Formula & Space group & Case & Theory & Remark & Computed direct band gap [eV] & observed \\
\hline
calcium silver aluminum telluride (Ca$_2$AgAlTe$_4$) & No. 121 & - & r2SCANh & - & 2.723 & - \\
gold cadmium aluminum telluride (AuCdAlTe$_3$) & No. 8 & - & r2SCAN & - & 0.348 & - \\
scandium vanadium oxide (ScVO$_4$) & No. 63 & - & r2SCAN0 & - & 5.665 & ScVO4 (I41/amd): optical gap = 3.49 eV (77 K, lowest band of the luminescence excitation spectrum) \\
As1 Bi2 Ga5 P2 & No. 5 & - & LDA & doubtful: the gap is so narrow that the bands may be crossed or inverted & 0.016 & - \\
CuPt-ordered GaAlAs$_2$ & - & -0.75% isotropic strain within the (0001) plane & evGW0@r2SCAN & - & 2.128 & - \\
lanthanum lutetium oxide (La$_4$Lu$_2$O$_9$) & No. 156 & - & r2SCANh & - & 5.237 & - \\
Br2 Cd1 Cl1 Na1 & No. 11 & - & HSE06 & - & 4.450 & - \\
LaHCl2 & P63/mmc & - & PBEsol0 & - & 6.177 & - \\
ZrGeO4 & I41/a & +3% biaxial strain in the (001) plane & v2-sregTM & - & 3.828 & - \\
Ge1 Mn2 S4 & No. 121 & in the Mn$_2$GeSe$_4$ lattice & GW (G0W0@r2SCAN) & - & 3.453 & - \\
Ge3 S2 Se3 Sn2 & No. 160 & 0.5 GPa & mTASK & - & 0.250 & - \\
Zn2AsBr & P-4m2 & - & HSE06 & - & 2.166 & - \\
LuInO3 & Imma & - & DD-PBE0 & - & 3.839 & - \\
ScAl3N4 & Amm2 & +2% biaxial strain in the (010) plane, other dimensions held & GW (G0W0@HSE06) & - & 4.794 & - \\
α-cristobalite SiO2 & P41212 & - & TPSS & - & 6.040 & SiO2 (P42/mnm): optical gap = 8.75 eV (single crystal, 290 K, optical absorption threshold) \\
silver aluminum sulfide (AgAlS$_2$) & No. 166 & +1% isotropic strain within the (0001) plane & DD-RSH-CAM & - & 3.432 & unstrained AgAlS2 (I-42d): band gap = 3.13 eV (single crystal, room-temperature gap) \\
Ag2 O6 P1 V1 & No. 12 & 2 GPa & HSE06 & - & 3.312 & - \\
cesium rubidium telluride (CsRbTe) & No. 216 & - & r2SCAN & - & 2.527 & - \\
strontium calcium oxide (SrCaO$_2$) & No. 141 & uniaxial strain ∥ [110]: -3% & PBEsol & - & 3.261 & - \\
calcium niobium nitride (Ca$_2$NbN$_3$) & No. 15 & - & HSE06 & - & 2.597 & - \\
sodium thallium niobium oxide (Na$_2$TlNbO$_4$) & No. 121 & -2% isotropic strain within the (001) plane & PBEsol0 & - & 5.310 & - \\
SiS2 & Pna21 & - & r2SCAN+D3(BJ) & - & 3.628 & - \\
S4 Se1 Sn1 & No. 10 & 8 GPa & r2SCAN+rVV10 & - & 1.603 & - \\
barium cadmium sulfide (BaCdS$_2$) & No. 166 & - & SCAN & - & 2.905 & - \\
Cs2PbBr4 & C2/m & +1% biaxial strain in the (010) plane & HSE06 & - & 3.947 & - \\
lutetium scandium tantalum oxide (LuScTa$_2$O$_8$) & No. 5 & - & LDA & - & 3.860 & - \\
rocksaline MgMoN$_2$ & - & 6 GPa & LDA & - & 1.652 & - \\
Be1 S1 Te2 Zn2 & No. 186 & (11$\bar{2}$0) biaxial strain, ε$_∥$ = +3%, ε$_⊥$ = 0 & HSE12s & - & 1.283 & - \\
scandium gallium nitride (ScGa$_2$N$_3$) & No. 36 & - & HSE06 & - & 3.706 & - \\
TiSn3SSe7 & P3m1 & - & HSEsol & - & 0.928 & - \\
magnesium cadmium sulfide (MgCd$_2$S$_3$) & No. 71 & - & MN12-SX & - & 1.995 & - \\
As1 Ge1 Rb1 & No. 156 & - & WC & - & 0.393 & - \\